DFT results

Calculations on orthorhombic GePt$_2$Si [Pmn2$_1$] with rev-vdW-DF2 (remark: doubtful: it includes the strain energy of another functional's geometry) yield an enthalpy of formation of -0.55 eV atom⁻¹.
With PW91, we obtain for the (101) surface of MnSi2 [I4/mcm] (7.2 Å film) (remark: doubtful: it includes the strain energy of another functional's geometry) a surface formation energy of 1.61 J m⁻².
With EAM (force field), we obtain for Fe3Co2 [Fmmm] a polycrystalline shear modulus in the Voigt-Reuss-Hill approximation of 70.61 GPa, a VRH-averaged elastic modulus E of 187.8 GPa, a ν$_H$ of 0.330, a polycrystalline P-wave velocity of 5.788 km/s, a polycrystalline shear wave velocity of 2.918 km/s and a Debye temperature derived from elastic moduli of 432.4 K.
With rev-vdW-DF2, we obtain for a neutral Pd-on-Pt antisite in PtPdTe4 [P21/c] (24-atom cell) an average outward movement of the atoms coordinating the defect site of 0.010 Å and a largest displacement magnitude among host-lattice atoms of 0.018 Å.
Calculations on Pb$_\text{Ga}$ (site 1 of 4) in trigonal Ga$_4$STe$_3$ [P3m1] (1-in-16 doping, with -2% equibiaxial strain parallel to (0001)) with DFT (PBE) (remark: doubtful) yield a net spin magnetisation per cell of 0.306 Bohr magnetons and a largest local magnetic moment (spin contribution) of 0.026 Bohr magnetons.
Calculations on Pb$_\text{Ir}$ in tetragonal GeIrLa [I4$_1$md] (1-in-10 replacement) with r2SCAN+rVV10 (remark: doubtful: it includes the strain energy of another functional's geometry) yield a substitutional energy of 1.25 eV.
With r2SCAN meta-GGA, we obtain for a slab model of the (001) surface of platinum (~10 Å thick, outermost Pt replaced by Rh) a DOS near E$_F$ (about ±0.2 eV) of 1.952 states/eV per atom.
Calculations on a trigonal N$_2$NbV(11$\bar{2}$0) slab [P3m1] (9.2 Å thick) with DFT (PBEsol) yield a work function of 3.88 eV.
With WC, we obtain for a tetragonal Br$_4$F$_2$Mg$_3$(100) slab [I4/mmm] (15.4 Å thick) (remark: doubtful: it includes the strain energy of another functional's geometry) a surface formation energy of 0.15 J m⁻².
Calculations on an orthorhombic Mg$_2$O$_3$Zn(010) slab [Immm] (4.3 Å thick) with DFT (PBE) yield a mean nearest-neighbour (NN) spacing of 2.122 Å, a vertical distance between the film's topmost and bottommost nuclei of 2.300 Å and a minimum nearest-neighbour distance of 2.110 Å.
With DFT (PBE), we obtain for corundum-type cobalt(III) oxide a m$_e$* of 3.44 m0.
Calculations on hexagonal CsNa$_2$ [P6$_3$/mmc] with DFT-LDA yield an enthalpy of formation of -0.02 eV atom⁻¹.
Calculations on a hexagonal Li$_5$Mg(11$\bar{2}$0) slab [P$\bar{6}$m2] (9.2 Å thick) with DFT (PBEsol) yield a DOS near E$_F$ (about ±0.2 eV) of 0.568 states/eV per atom.
With DFT (PBE), we obtain for Bi3AlO6 [No. 146] a cell volume per atom of 14.6 Å³ per atom.
Calculations on a zinc atom occupying an antimony lattice site in CsRbAgSbCl6 [#216] (substituted fraction x = 1/4) with r2SCAN meta-GGA (remark: doubtful: the cell's symmetry or starting geometry may have kept it from a lower structure) yield a ⟨d⟩ from the doped site to its 6 NNs of 2.500 Å.
Calculations on a zinc blende ZnS(110) slab (3.8 Å thick) with revPBE+D3 yield an electron affinity (EA) of 3.16 eV. Experiment gives the (110) surface of ZnS (F-43m) an electron affinity of 3.8 eV ((110) face, photoemission ionisation energy minus band gap).
With vdW-DF-C09, we obtain for a trigonal AsBInP(11$\bar{2}$0) slab [P3m1] (5.6 Å thick) an electron affinity (EA) of 4.90 eV.
Calculations on monoclinic Al$_5$Au$_2$Cu$_3$ [C2/m] with SevenNet-0 (machine-learned potential) yield an enthalpy of formation of -0.28 eV atom⁻¹.
Calculations on N$_\text{i}^{×}$ in trigonal CrMo$_3$N$_4$ [P$\bar{3}$m1] (relative to the pure elements, supercell of 32 atoms) with MACE-MPA-0 (machine-learned potential) yield a formation enthalpy of 2.72 eV.
Calculations on orthorhombic MoSi$_8$Ta$_2$W [Cmm2] with DFT (PBE) yield a calculated energy band gap of 0.00 eV.
Calculations on V$_\text{Si}^{×}$ (site 3 of 5) in monoclinic GeN$_8$Si$_5$ [Pm] (relative to the pure elements, supercell of 28 atoms) with DFT (PBE) yield a formation enthalpy of 11.30 eV.
With r2SCAN meta-GGA, we obtain for Li substituting for Co in a sheet of CoCl2 (14.3% Li) (remark: doubtful) a calculated width of the largest electronic gap close to E$_F$ of 1.103 eV.
With AM05, we obtain for monoclinic Al$_3$GaO$_6$ [Cm] an energy relative to the composition-weighted average of Ga$_2$O$_3$ and Al$_2$O$_3$ in their C2/m forms of 19.64 meV atom⁻¹.
Calculations on the (100) surface of CaBe2Ge2 [P4/nmm] (4.0 Å film) with MACE-MPA-0 (machine-learned potential) yield a surface formation energy of 0.82 J m⁻².